Hg3SSe2 (P3m1) by PBE0 (remark: doubtful: the k-mesh, or the interpolation on it, may be too coarse) => calculated band gap 0.57 eV
L10 TiIr by HSE06 hybrid DFT => calculated band gap 0.00 eV; vs measured: TiIr (phase not stated): band gap 0 eV (a metal, no gap)
RbInF2Cl2 (P4/mmm), in the CsInF2Cl2 lattice by DFT (PBEsol) => calculated band gap 3.17 eV
ordered Cu2Sn0.5Si0.5S3 (Cm), under biaxial strain of -2.4% in the (001) plane by DFT (PBEsol) => calculated band gap 0.24 eV; vs measured: unstrained Cu2Sn0.5Si0.5S3 (alloy, Cc): band gap 1.4 eV
SiC (Pmm2) by HISS => calculated band gap 1.79 eV; vs measured: SiC (6H): band gap 3.02 eV (below 5 K)
PbBi2SnO6 (R3) by HSE06 hybrid DFT => calculated band gap 3.41 eV
Ca3MgTe4 (P-43m) by DFT (PBEsol) => calculated band gap 2.50 eV
TiMoS3Se (P3m1) by rVV10 => calculated band gap 0.00 eV